Calculated properties

According to DFT (PBE), the (110) surface of Cs2HfCl6 [Fm-3m] (10.9 Å film) has an ionization energy of 7.14 eV.

According to DFT (PBE), a 2D sheet of W₃Se₄S₂ has an ionization energy of 5.26 eV.

According to DFT (r2SCAN), the trigonal InBPAs(112̄0) surface [P3m1] (5.6 Å thick layer) has an ionization energy of 5.10 eV.

According to DFT (PBEsol), the rhombohedral CdPbS₂(112̄0) surface [R3̄m] (8.0 Å thick layer) has an ionization energy of 4.89 eV.

At the HSE06@PBE level, the cubic Li₂S(110) surface (6.0 Å thick layer) shows an ionization energy of 6.06 eV.

At the DFT (LDA) level, the orthorhombic TiAg₂BaSe₄(001) surface [I222] (4.2 Å thick layer) shows an ionization energy of 5.82 eV.

According to DFT (PBE), the (001) surface of MgO [Fm-3m] (8.4 Å film) has an ionization energy of 5.11 eV. Experiment gives MgO (Fm-3m) an ionisation energy of 6.7 eV (MIES).

At the DFT (PBE) level, the orthorhombic B₃N₂P(100) surface [Imm2] (8.3 Å thick layer) shows an ionization energy of 5.93 eV.

According to DFT (PBE), the (11-20) surface of La2YLuO6 [P3m1] (5.7 Å film) has an ionization energy of 3.91 eV.

At the hybrid DFT (HSE06) level, neutral antisite Ge on the Te sublattice in a sheet of GaGeTe (cell size N_atoms = 24) (remark: doubtful) shows an ionization energy of 5.21 eV.

At the DFT (PBEsol) level, the trigonal YLa₃O₆(112̄0) surface [P3m1] (3.8 Å thick layer) shows an ionization energy of 4.23 eV.

According to DFT (r2SCAN), a sheet of orthorhombic GeS [Pnma] (1 layer) has an ionization energy of 5.17 eV. In the lab, GeS (orthorhombic layered, Pnma) shows an ionisation energy of 5.74 eV (XPS).

At the DFT (LDA) level, the ilmenite-type SnMgO₃(0001) surface (9.3 Å thick layer) shows an ionization energy of 6.30 eV.

At the HSEsol level, the rhombohedral ordered Mg₀.₅Zn₀.₅Te(112̄0) surface [R3m] (8.8 Å thick layer) shows an ionization energy of 6.11 eV.

According to PBEsol+D3(BJ), the orthorhombic BaCsI₃(001) surface [Pnma] (10.1 Å thick layer) has an ionization energy of 5.55 eV.

According to RPBE+D3, the tetragonal InKTe₂(101) surface [I4/mcm] (5.7 Å thick layer) has an ionization energy of 4.40 eV.